Simulation summary

When the (010) surface of CaMgSi (Pnma) (11.0 Å film) is calculated with PBEsol, the electron affinity is 3.3 eV.
We ran HSE06@PBE on the (001) surface of CsSbO2 (C2/c) (4.7 Å film) and found that its electron affinity is 1.6 eV.
We ran PBEsol on scheelite-type O₄PbW (001) (6.0 Å slab) and found that its electron affinity is 3.5 eV.
When an isolated sheet of MgO₂Sn is calculated with PBE (remark: doubtful), the electron affinity is 3.0 eV.
When a (110) slab of CdTe (film thickness ~12 Å) is calculated with PBEsol, the electron affinity is 4.1 eV.
When a sheet of NbSeSI2 is calculated with LDA+SOC, the electron affinity is 4.0 eV.
When a (100) slab of O₂Si (film thickness ~8 Å) is calculated with PBEsol, the electron affinity is 4.0 eV.
We ran r2SCAN on HgMgTe₂ (112̄0) (R3m, rhombohedral) (6.9 Å slab) and found that its electron affinity is 3.9 eV.
We ran RPBE on the (110) surface of CaAl2C2 (P2/m) (5.0 Å film) and found that its electron affinity is 2.7 eV.
When ferroelectric LiO₃Ta (112̄0) (10.3 Å slab) is calculated with PBEsol, the electron affinity is 3.3 eV.
We ran PBEsol on Au₄IN (100) (I4̄m2, tetragonal) (7.2 Å slab) and found that its electron affinity is 3.9 eV.
When antifluorite K₂Se (111) (8.6 Å slab) is calculated with LDA, the electron affinity is 1.6 eV.
When an isolated sheet of Bi₂Te₃ is calculated with revTPSS, the electron affinity is 4.4 eV.
When the (001) facet of open-framework Si (Si24) (19.0 Å thick hydrogen-passivated film) is calculated with HSE06, the electron affinity is 3.6 eV.
We ran r2SCAN on a (112̄0) slab of AlO₃Y (~8 Å thick, indexed on the ordered crystal's axes, outermost O replaced by Se) and found that its electron affinity is 4.3 eV.
We ran LDA on a sheet of Zr2TiS3Se3 (R3) (2 layers) (remark: doubtful) and found that its electron affinity is 5.8 eV.
We ran PBE on C₂K₂Pt (112̄0) (P3̄m1, trigonal) (7.8 Å slab) and found that its electron affinity is 2.2 eV.
When MgSeTe₂Zn₂ (100) (Imm2, orthorhombic) (6.4 Å slab) is calculated with PBE0@PBE, the electron affinity is 3.0 eV.
We ran LDA on an isolated sheet of monoclinic InSe (1 layer thick) and found that its electron affinity is 3.8 eV. Experiment gives InSe (layered, R3m) an electron affinity of 4.45 eV (few layers).
When the (110) surface of zinc-blende SiGe (F-43m) (7.9 Å film, hydrogen-capped) is calculated with LDA, the electron affinity is 3.3 eV.
We ran LDA on the (11-20) surface of BeMgO2 (P3m1) (6.1 Å film) and found that its electron affinity is 2.4 eV.
When pyrite-type P₂Pt (001) (11.4 Å slab) is calculated with SCAN, the electron affinity is 5.2 eV.
When Al₂NP (112̄0) (P3m1, trigonal) (7.0 Å slab) is calculated with HSEsol, the electron affinity is 3.5 eV.
When N₂SiZn (112̄0) (P3m1, trigonal) (4.6 Å slab) is calculated with PBE, the electron affinity is 4.4 eV.
We ran PBEsol on rock salt NY (001) (9.8 Å slab) and found that its electron affinity is 3.0 eV.
We ran PBE+D3(BJ) on an isolated sheet of GaInSe₂ (R3m, rhombohedral) (3-layer-thick film) (remark: doubtful) and found that its electron affinity is 4.3 eV.
When LiSbSe₂ (010) (Cm, monoclinic) (11.4 Å slab) is calculated with PBE, the electron affinity is 4.3 eV.
We ran PBEsol+D3 on a sheet of In3GaSe4 (Cm) (2 layers) (remark: doubtful) and found that its electron affinity is 4.8 eV.
We ran HSE06@PBE on the (11-20) surface of Cd2SeTe (R3m) (4.5 Å film) and found that its electron affinity is 3.3 eV.
When an isolated sheet of Br₃In (C2/m, monoclinic) (2-layer-thick film) is calculated with PBE+D3(BJ), the electron affinity is 4.5 eV.
We ran PBE on O₂Ti (001) (Pnma, orthorhombic) (9.0 Å slab) and found that its electron affinity is 4.0 eV. In experiments on O2Ti (phase not stated), the electron affinity is 4 eV.
We ran RPBE on α-GeTe (112̄0) (8.5 Å slab) and found that its electron affinity is 4.0 eV. Experimentally, GeTe (R3m) has an electron affinity of 4.2 eV (2e+20 carriers per cm³, from Al-Al2O3-GeTe junction, tunnelling).